compound  symmetry  case  functional  remark  volume [Å³ per atom]  measured
hexagonal K2CeF6  P-62m  -  PET-OMat-S (machine-learned potential)  -  15.9  -
trigonal HfZr2Se6  P-31c  -1% biaxial strain parallel to (0001)  r2SCAN+D3(BJ)  -  25.0  -
trigonal Ca2SbI  P3m1  -  SCAN  -  39.0  -
hexagonal RhGa2Al6  P-62m  -  DFT-PBEsol  -  16.2  -
tetragonal Au12In3Sn  P4/mmm  -  DFT-HSE06  -  18.6  -
monoclinic PbCdSn2Se4  P2/m  -  DFT-r2SCAN  -  26.8  -
rhombohedral Li4CdP2  R-3m  -  MACE-MPA-0 (machine-learned potential)  -  19.2  -
epsilon-niobium nitride  -  P = 3 GPa  DFT-r2SCAN  -  10.7  NbN (Fm-3m) at ambient pressure: volume 10.47 Å³/atom (diffraction)
CdSnBi2  Fm-3m  at 6 GPa  DFT (LDA)  -  24.7  -
3R-copper scandium oxide  -  -  DFT-r2SCAN  -  12.7  volume 12.75 Å³/atom (diffraction)
trigonal MgCd3SSe3  P3m1  -  PET-OMat-S (machine-learned potential)  -  28.2  -
trigonal CdZn2Te3  P3m1  -  B1WC  -  29.7  -
trigonal Pb2Sc2S3Po2  P-3m1  -  rev-vdW-DF2  -  26.7  -
trigonal Ba3SSe2  P-3m1  -1% biaxial strain parallel to (11-20)  DFT (LDA)  -  32.8  -
monoclinic TaNb3Co2Si4  Cm  -  DFT-PBEsol  -  13.8  -
cubic CrMn2Fe  Fm-3m  -  PET-OMat-S (machine-learned potential)  -  11.6  -
Mg3RuPd2InPb2  Amm2  -  r2SCAN+rVV10+SOC  -  19.0  -
rhombohedral ScInS2  R-3m  -  SCAN+rVV10  -  22.5  -
tetragonal MgHg2ZnTe4  P-4m2  -0.5% uniaxial deformation along [001]  DFT-r2SCAN  -  33.2  -
hexagonal diamond silicon  P63/mmc  -  DFT-HSE06  -  20.0  Si (Fd-3m): volume 20.02 Å³/atom (300 K, diffraction)
beta-oxygen  -  +1% biaxial strain parallel to (0001)  SevenNet-0+D3(BJ) (machine-learned potential)  doubtful: it relaxed to a cell whose proportions differ from the given one's by over 8%  19.8  -
MoWAl10  P312  -  PET-OMat-S (machine-learned potential)  -  15.4  -
tetragonal HfAuMn  I4mm  -  DFT-PBEsol  not the ground state  16.8  -
211 MAX phase Ta2AlC  -  P = 15 GPa  DFT-PBEsol  -  13.2  -